[SevenNet-l3i5 (machine-learned potential)] La2Ru3Mn (R-3m): formation energy = -0.15 eV per atom
[HSE06] hafnium iron sulfide (HfFeS2) (P-31m) (remark: not the ground state): net magnetic moment = 0.50 μB per atom
[HSE06] EuAgSn3 intermetallic (I4mm): formation energy = -0.32 eV per atom
[r2SCAN] Cs2P2S5O (Imm2) (remark: doubtful): mean electron effective mass = 0.80 electron masses
[BEEF-vdW] ZrSeTe (P-3m1): volume = 29.7 Å³ per atom
[LDA] Na3TeO3F3 (R3) (remark: doubtful: it includes the strain energy of another functional's geometry): formation energy = -2.18 eV per atom
[vdW-DF3-opt2] barium zirconium titanium oxide (Ba3ZrTi2O9) (P-3m1): calculated smallest direct gap = 2.360 eV
[LDA] Li2GeF6 (P-31m): volume = 9.3 Å³ per atom [expt.: Li2GeF6 (P321): volume = 10.48 Å³/atom (diffraction)]
[r2SCAN+D3(BJ)] SrO4Br2 (Ccce): lowest optical phonon at the zone centre (negative if imaginary) = 74.62 cm⁻¹
[PBEsol] rubidium copper fluoride (Rb2CuF5) (P4/mmm) (remark: not the ground state; doubtful): lowest optical phonon at the zone centre (negative if imaginary) = 66.31 cm⁻¹
[PBEsol] ordered BeZn1.5Cd0.5Se2Te (P1): volume = 22.9 Å³ per atom
[MACE-MPA-0 (machine-learned potential)] Nb4N4S3O (P1): elastic Debye temperature = 378.5 K